DFT results

| Crystal | Symmetry | System | Theory | Remark | Result | observed |
|---|---|---|---|---|---|---|
| ordered Mg0.25Zn0.75O | P3m1 | (11-20)-plane biaxial strain: -1.2% | DFT (PBEsol) | - | mean atomic volume 11.7 Å^3/atom | - |
| SnReS2Se2 | P3m1 | - | PBE+D3(BJ) | - | unit-cell edge length a 3.487 angstrom; lattice parameter c 11.90 angstrom; ρ 6.983 g/cc; average nearest-neighbor distance ⟨dNN⟩ 2.545 angstrom; d_min(Sn–first shell) 2.581 angstrom; longest center-to-vertex distance in the Sn coordination polyhedron 2.702 angstrom | - |
| Sn3Si | P-4m2 | -4.5% biaxial strain in the (100) plane | GFN1-xTB (tight binding) | - | mean atomic volume 29.4 Å^3/atom | - |
| ordered BiTa0.5Nb0.5O4 | Pm | - | DFT (PBE) | - | computed band gap 2.10 eV | - |
| MnFePd3Co3 | Amm2 | - | DFT-LDA | - | density of states within about 0.2 eV of the Fermi energy 1.114 states/eV per atom; spin polarisation of the electronic states near the Fermi level -35.71 %; highest spin magnetic moment among all atomic sites 3.180 μ_B | - |
| M-type lutetium orthotantalate | - | - | WC | - | mean atomic volume 11.7 Å^3/atom | LuTaO4 (P2/c): volume = 11.92 Å³/atom (diffraction) |
| Ti2Co2GeSi | P-6 | - | SCAN | - | density of states within about 0.4 eV of the Fermi energy 0.670 states/eV per atom | - |
| KInSe2 | I-42d | (001)-plane biaxial strain: -1% | DFT (PBE) | - | unit-cell edge length a 7.495 angstrom; lattice parameter c 9.853 angstrom; ρ 3.743 g/cc; average nearest-neighbor distance ⟨dNN⟩ 2.785 angstrom; d_min(K–first shell) 3.278 angstrom; longest center-to-vertex distance in the K coordination polyhedron 3.278 angstrom | - |
| In4PAs2Sb | R3m | - | SevenNet-l3i5 (machine-learned potential) | without LO-TO splitting | highest phonon wavenumber at q = 0 (without LO–TO splitting) 301 cm⁻¹ | - |
| elemental gallium (Ga) | Cmce | - | PET-OMat-S (machine-learned potential) | without LO-TO splitting | highest phonon wavenumber at q = 0 (without LO–TO splitting) 222 cm⁻¹ | highest zone-centre phonon = 246 cm⁻¹ (Raman scattering) |
| CuMnO2 | C2/m | - | DFT (PBE) | doubtful | density of states within about 0.2 eV of the Fermi energy 0.085 states/eV per atom; spin polarisation of the electronic states near the Fermi level 43.48 % | - |
| gallium orthotantalate (GaTaO4) | P3_121 | - | WC | doubtful: it includes the strain energy of another functional's geometry | formation energy from the elements -2.33 eV atom⁻¹ | - |